Task: estimate the DFT (r2SCAN) result for K2CaI4 (#55).
Answer: atomic volume 43 A^3/atom

Task: estimate the r2SCAN+rVV10 result for ordered Sr0.5Ca0.5P (#189).
Answer: enthalpy of formation -1.3 eV per atom

Q: What does rev-vdW-DF2 give for TlOH·H2O (#36)?
A: The atomic volume is 12 A^3/atom.

Task: estimate the DFT (r2SCAN) result for Hg4SiS6 (#9).
Answer: enthalpy of formation -0.4 eV per atom

Q: What does DFT (r2SCAN) give for La4Ge2Bi (#122)?
A: The atomic volume is 31 A^3/atom.

Task: estimate the derived from r2SCAN and from diffusion Monte Carlo on cohesion (with LDA's fixed nodes) result for YAlCO (#186).
Answer: cohesive energy per unit volume from diffusion Monte Carlo 0.481 eV/Å³

Q: What does DFT (r2SCAN) give for the (0 1 3) ThRuSi2 surface (#11)?
A: The workfunction is 3.8 eV.

Task: estimate the r2SCAN+DMFT at 600 K result for Sc3VO6 (#206) (double counting: following, bands: r2scan, kelvin: 600).
Answer: DMFT fractional weight of one magnetic ion species in the states at the poorer gap edge 86 %

Q: What does the RPA on the volume (on r2SCAN's orbitals) give for Bi3Sb2Te2 (#12)?
A: The equilibrium volume V_0 within the random phase approximation (RPA) is 34.18 A^3/atom.

Q: What does r2SCAN+rVV10 give for Li2HfSe3 (#12)?
A: The ρ is 5.89 g cm⁻³, the signed distance to the hull of all other phases (positive above) is -44 meV/atom and the cohesive energy is 4.53 eV per atom.

Q: What does DFT (r2SCAN) give for C1b MnNiSb?
A: The bulk modulus K is 111 GPa.

Q: What does hybrid DFT (HSE06) give for Mg2Pt3O8 (#186)?
A: The calculated minimum direct energy gap is 2.93 eV.

Task: estimate the DFT (r2SCAN) result for Co4Al (#87).
Answer: shear modulus G 71 GPa and modulus of elasticity 188 GPa

Task: estimate the DFT (r2SCAN) result for the (10-1) surface of Dy4Mg3Co2 (P2/m).
Answer: γ_surf 0.9 J/m²

Task: estimate the r2SCAN+rVV10 result for the (2 0 1) CaRh2O4 surface (#62).
Answer: γ_surf 2.1 J/m²

Q: What does DFT (r2SCAN) give for heideite (FeTi2S4)?
A: The shear modulus G is 51 GPa and the modulus of elasticity is 123 GPa.

Task: estimate the the RPA on the spins' coupling (on r2SCAN+U's orbitals) result for thortveitite-type Mn2P2O7 (#12) (remark: too small to rank the orders).
Answer: E_AFM − E_FM (RPA) -2 meV per magnetic atom

Q: What does AMSET (on r2SCAN's bands) give for ZnSe2 (#113) (light: sun, lifetime: 1, gap: HSE06, bands: semilocal)?
A: The electron mobility in the cell is 111.6 cm²/(V s) and the hole mobility μ_p in the solar cell is 51.6 cm²/(V s).

Q: What does r2SCAN+rVV10 give for Ge3Te2Se (#164)?
A: The shear modulus G is 49 GPa and the modulus of elasticity is 114 GPa.

Q: What does AFQMC on cohesion (against r2SCAN) give for AgZn2GaSe4 (I-42m)?
A: The AFQMC correction to the cohesive energy is 0.06 eV per atom.

Task: estimate the r2SCAN+rVV10 result for the (110) surface of AgCdAlTe3 (C2221).
Answer: E_vac − E_VBM 5.3 eV

Q: What does G0W0 from r2SCAN (with r2SCAN's spin-orbit coupling added) give for beta-GaAlO3?
A: The smallest direct bandgap in single-shot GW (G₀W₀) with spin–orbit effects is 6.34 eV and the lowest direct bandgap relative to the fundamental bandgap (one-shot GW with spin-orbit interaction) is 0.13 eV.

Q: What does hybrid DFT (HSE06) give for ScI2Cl (#12)?
A: The calculated energy gap is 3.1 eV.

Q: What does r2SCAN+rVV10 give for the (1 0 0) Ho3O4Cl surface (#63)?
A: The γ_surf is 1.2 J/m².

Q: What does DFT (r2SCAN) give for Sc2S3 (#70)?
A: The magnetic moment is 0.0 Bohr magnetons per atom.

Task: estimate the DFT (r2SCAN) result for the (11-20) Mn4Co3 surface (#148).
Answer: workfunction 3.9 eV

Q: What does hybrid DFT (HSE06) give for CdGa2GeN4 (#121)?
A: The calculated energy gap is 2.4 eV.

Q: What does DFT (r2SCAN) give for LaAuTe2 (#156) (spin polarization neglected)?
A: The atomic volume is 33 A^3/atom.

Task: estimate the DFT (r2SCAN) result for Y2NiGe (#11).
Answer: atomic volume 22 A^3/atom

Q: What does DFT (r2SCAN) give for LiZnPS4 (#82)?
A: The atomic volume is 21 A^3/atom.
Experiment gives LiZnPS4 (I-4) a volume of 20.96 Å³/atom (diffraction).

Task: estimate the hybrid DFT (HSE06) result for PrAsTe (#62).
Answer: enthalpy of formation -1.4 eV per atom

Task: estimate the r2SCAN+rVV10 result for the (-111) surface of Ag2I3Cl (P-1).
Answer: γ_surf 0.2 J/m²